DFT results

With PET-MAD-S 1.6 (machine-learned potential), we obtain for NbZrN$_2$ (space group P4/mmm, #123) a bulk elastic modulus of 229 GPa. With MACE-MPA-0 (machine-learned potential), we obtain for ordered In$_{0.5}$Ga$_{0.5}$Sb (space group Cm, #8) a bulk elastic modulus of 44 GPa. With DFT-PBEsol, we obtain for Pd2ZnBi (space group Fm-3m) a bulk elastic modulus of 126 GPa. Calculations on FePd$_3$ (space group Pm$\bar{3}$m, #221) (constrained to the Ni$_3$Fe lattice) with DFT-PBEsol yield a bulk elastic modulus of 669 GPa. As measured, FePd3 (atomically ordered cubic (Cu3Au type), Pm-3m) has a bulk modulus of 183 GPa (high-pressure powder neutron diffraction).